{"formula": "Al₂GaO₆Sc", "sg": "R3", "xc": "MACE-MPA-0 (machine-learned potential)", "ΔHf [eV atom⁻¹]": -2.97}
{"formula": "La2Zr2O7", "sg": "Fd-3m", "xc": "GGA-PBEsol", "ΔHf [eV atom⁻¹]": -3.62, "measured": "formation enthalpy -4102 kJ/mol (powder, 298 K, high-temperature oxide melt drop solution calorimetry)"}
{"formula": "Br₂Cl₂MnNi", "sg": "C2/m", "xc": "r2SCAN+rVV10", "remark": "doubtful: it includes the strain energy of another functional's geometry", "ΔHf [eV atom⁻¹]": -1.26}
{"formula": "Ge₃Si₄Sn", "sg": "Pm", "xc": "GGA-PBEsol", "ΔHf [eV atom⁻¹]": 0.07}